First-principles data

compound & symmetry & system & functional & remark & highest-frequency Γ mode without LO–TO splitting [cm^-1] & lab value \\
\hline
Ba2LiO2Br & R-3m & on the lattice of Sr2LiO2Br & r²SCAN+D4 & without LO-TO splitting & 1003 & - \\
GaInI6 & C2 & on the lattice of InGaAt6 & rVV10 & without LO-TO splitting & 155 & - \\
CaMnSi2O6 & R-3 & -3% uniaxial strain along [11-20] & LC-ωPBE & without LO-TO splitting & 1118 & - \\
alpha-GeTe & - & -1% uniaxial strain along [1-100] & HSE06 & without LO-TO splitting & 159 & unstrained GeTe (rhombohedral, R3m): highest zone-centre phonon 122 cm⁻¹ (A1 mode, Raman) \\
SnB2TiO6 & R-3 & - & r2SCAN & without LO-TO splitting & 1223 & - \\
MnIrO3 & R-3 & - & r2SCAN & not the ground state; without LO-TO splitting & 582 & - \\
AgKC2 & P4/mmm & -2.25% biaxial strain in the (110) plane, other dimensions held & PET-OMat-S (machine-learned potential) & without LO-TO splitting & 2029 & unstrained AgKC2 (P4/mmm): highest zone-centre phonon 1963 cm⁻¹ (Raman) \\
AlCuPt2 & I4/mmm & - & GAM & without LO-TO splitting & 309 & - \\
Sn2Au & Pnnm & - & rev-vdW-DF2 & doubtful: it relaxed to a cell whose proportions differ from the given one's by over 8%; without LO-TO splitting & 154 & - \\
RuMoTi2 & Fm-3m & - & LDA & without LO-TO splitting & 279 & - \\
GaIn3N2As2 & Amm2 & - & r2SCAN & without LO-TO splitting & 463 & - \\
SrPdAl3 & I4mm & +1.12% shear strain between [001] and [110] & PET-OMat-S (machine-learned potential) & without LO-TO splitting & 290 & - \\
GaRh2BaAs & I4mm & -0.5% biaxial strain in the (100) plane & PBEsol & without LO-TO splitting & 267 & - \\
CdAg2GeS4 & I-42m & -1% uniaxial strain along [100] & r2SCAN & without LO-TO splitting & 373 & - \\
Mn2La2O3Te2 & Immm & - & r2SCAN & without LO-TO splitting & 434 & - \\
NbFeSb & F-43m & -1% biaxial strain in the (001) plane & r2SCAN & without LO-TO splitting & 274 & - \\
LaRhGa3 & I4mm & - & PBEsol & without LO-TO splitting & 242 & - \\
Al2Mg2S2Se3 & P-3m1 & -1.5% uniaxial strain along [1-100] & HSE06+D3 & without LO-TO splitting & 585 & - \\
TeS2 & R-3m & -2% biaxial strain in the (0001) plane & vdW-DF3-opt2 & without LO-TO splitting & 311 & - \\
ZnZr2ScN & P4/mmm & - & LDA & without LO-TO splitting & 625 & - \\
VGeO4 & I-4 & -3% uniaxial strain along [001] & PET-OMat-S (machine-learned potential) & without LO-TO splitting & 874 & - \\
InScNa2Br6 & R3 & - & r2SCAN & without LO-TO splitting & 231 & - \\
InAuS2 & R-3m & - & r2SCAN & without LO-TO splitting & 420 & - \\
SnGeAs2 & I-42d & on the lattice of ZnGeAs2 & PBEsol & without LO-TO splitting & 283 & - \\
Ga3AgAs2Te2 & P-4m2 & - & optB88-vdW & without LO-TO splitting & 316 & - \\
gamma-TiCu & P4/nmm & +3% shear strain between [100] and [001] & HSE06 & without LO-TO splitting & 322 & - \\
AlGaZnS2O2 & C2 & +2% biaxial strain in the (001) plane & HSE06 & without LO-TO splitting & 690 & - \\
RuOsCaO6 & P312 & on the lattice of SrOsRuO6 & PBEsol & doubtful: the cells may be in different spin or electronic states, so their differences needn't come from the stated change; without LO-TO splitting & 609 & - \\
PbSn2Si & P-6m2 & - & r2SCAN & without LO-TO splitting & 409 & - \\
tetragonal CuSrO2 & - & +6.75% shear strain between [110] and [001] & SOGGA & without LO-TO splitting & 523 & unstrained CuSrO2 (Cmcm): highest zone-centre phonon 580 cm⁻¹ (single crystal, polarized far-infrared reflectivity fit) \\
NiFe2V & R-3m & on the lattice of MnFe2Ni & PBEsol & without LO-TO splitting & 371 & - \\
Sr4Bi2O & I4mm & - & r2SCAN & without LO-TO splitting & 275 & - \\